Computed values

tantalum (Ta) in Fd-3m, cubic | HSE12 | computed band gap 0.00 eV [measured: Ta (Im-3m): band gap = 0 eV (a metal, no gap)]
L10 TiRh | HSEsol | computed band gap 0.00 eV [measured: TiRh (phase not stated): band gap = 0 eV (a metal, no gap)]
HfMnAuRh in F-43m, cubic | PBEsol | cell volume per atom 16.3 A^3/atom
BaAg2Ga3 in P6/mmm, hexagonal | r2SCAN | formation energy per atom -0.28 eV/atom
Mg2As2O7 in C2/m, on the lattice of Mg2Ta2O7 | r2SCAN (remark: doubtful) | hole eff. mass (directional harmonic avg.) 1.879 m0
lutetium tantalate (LuTaO4) in Cmc21, orthorhombic | SevenNet-l3i5 (machine-learned potential) | formation energy per atom -3.20 eV/atom
IrCoZn6 in Pmm2, orthorhombic | PBEsol (remark: without LO-TO splitting) | highest phonon wavenumber at q = 0 (without LO–TO splitting) 249 1/cm
Cu2AlGaO4 in P-6m2, hexagonal | LDA | formation energy per atom -2.02 eV/atom
PbCd2SnSe4 in Pmmm | LDA (remark: doubtful: it includes the strain energy of another functional's geometry) | formation energy per atom -0.42 eV/atom
CaLaCuAsP in Cm, monoclinic | PBEsol | cell volume per atom 24.2 A^3/atom
K2GeBr6 in I4/m, tetragonal | r2SCAN | optical transition energy (median) 7.732 eV
Rb2PdNiH6 in P-3m1, trigonal, at the lattice parameters of K2PdNiH6 | PBEsol | elastic constant C44 7.94 GPa | isotropic Poisson ratio (VRH) 0.316 | longitudinal acoustic velocity (polycrystalline average) 3.817 km/s | transverse sound velocity v_t of the polycrystalline aggregate 1.981 km/s | Θ_D (elastic) 277.6 K